Calculated properties

compound, space group, system, theory, result, measured
BiI, P-1, -, HSE06+D3(BJ), calculated widest gap near the Fermi level 1.162 eV; calculated gap between filled and empty levels 1.162 eV, "BiI (C2/m): band gap 0.12 eV (at 316 K, by angle-resolved photoemission, on a single crystal)"
Al1 Au1 Br3 Cl1, -, "sulfur incorporated on the bromine sublattice (site 2 of 3) in a sheet, 1 in 18", TASK, calculated widest gap near the Fermi level 3.340 eV; calculated gap between filled and empty levels 0.846 eV, -
Al1 N4 Sc3, "Pmmn, no. 59", "titanium incorporated on the scandium sublattice (site 1 of 3), 16.7% Ti", MS-B86bl, calculated widest gap near the Fermi level 0.298 eV; calculated gap between filled and empty levels 0.000 eV, -
Cd1 Se1 Te1 Zn1, "R3m, no. 160", "neutral selenium monovacancy, 28-atom cell", GW (G0W0@r²SCAN), calculated widest gap near the Fermi level 1.547 eV; calculated gap between filled and empty levels 1.547 eV, -
Na2LaSbTe4, P2/m, "I substituting for Te (next to 1 La, 3 Na and 2 Sb), 1 in 16", hybrid DFT (HSE06), calculated widest gap near the Fermi level 1.102 eV; calculated gap between filled and empty levels 0.000 eV, -
Cd1 Ge1 O6 Te1, "P312, no. 149", "fluorine incorporated on the oxygen sublattice, 1 in 18", SCAN+rVV10, calculated widest gap near the Fermi level 1.675 eV; calculated gap between filled and empty levels 0.000 eV, -
B1 C4 Cs1 N4, "I4₁/a, no. 88", "neutral cesium monovacancy, 40-atom cell", HSEsol, calculated widest gap near the Fermi level 7.300 eV; net spin moment of the cell 1 μB; largest spin moment on one atom 0.036 μB, -
SrMoN3, P1, "Nb substituting for Mo (site 1 of 2), 1 in 6", hybrid DFT (HSE06), calculated widest gap near the Fermi level 1.335 eV; calculated gap between filled and empty levels 1.335 eV; net spin moment of the cell 1 μB; largest spin moment on one atom 0.214 μB, -